DFT results

RbNaMg2P2 [P4mm]
functional: PBEsol
atomic volume: 24.5 Å³ per atom

monoclinic AlCdSiN₃ [P2₁]
functional: r2SCAN
atomic volume: 11.3 Å³ per atom

Ag2CuTaTe4 [P-42m], at 1.5 GPa
functional: rev-vdW-DF2
atomic volume: 29.3 Å³ per atom

Be5Se2Te3 [I-4m2], at 3 GPa
functional: r2SCAN
atomic volume: 19.6 Å³ per atom

MoFe8 [I4/mmm]
functional: r2SCAN
remark: doubtful
atomic volume: 12.0 Å³ per atom

orthorhombic SiC [Imm2], at a pressure of 4 GPa
functional: PET-MAD-S 1.6 (machine-learned potential)
atomic volume: 11.0 Å³ per atom
observed: SiC (51-layer polytype, R3m) at ambient pressure: volume = 10.34 Å³/atom (diffraction)

monoclinic GaAl₄NPAs₃ [Cm]
functional: HSE06
atomic volume: 19.5 Å³ per atom

tetragonal In₂AlTi₂Zr [I4/mmm]
functional: PBEsol
atomic volume: 18.5 Å³ per atom